Calculated properties

Calculations on cooperite (PtS) (ε_[100] = +2%, uniaxial) with PET-OMat-S (machine-learned potential) yield a mean lattice thermal conductivity at 300 K of 55.72 W/(m K), a lattice thermal conductivity across the c axis at 300 K of 56.85 W/(m K), a lattice thermal conductivity along the c axis at 300 K of 53.45 W/(m K) and a mean lattice thermal conductivity at 300 K with a single isotope of each element of 58.05 W/(m K).
With r2SCAN, we obtain for SrLaPSe in R3m, No. 160 an energy of formation of -2.04 eV per atom.
With SevenNet-l3i5 (machine-learned potential), we obtain for Mg₃ZnSi₂O₈ in R3̄m, No. 166 a shear modulus (Hill average) of 96.79 GPa, a Young's modulus (Hill average) of 242.8 GPa, an elastic constant C11 of 299.3 GPa, an elastic constant C12 of 107.5 GPa, an elastic constant C13 of 90.70 GPa and an elastic constant C33 of 307.6 GPa.
Experimentally, H2SO4 (C2/c) at ambient pressure has a volume of 11.15 Å³/atom (diffraction). Calculations on H₂SO₄ in C2/c, No. 15 (external pressure of 6 GPa) with rVV10 yield a volume of 8.8 Å³ per atom.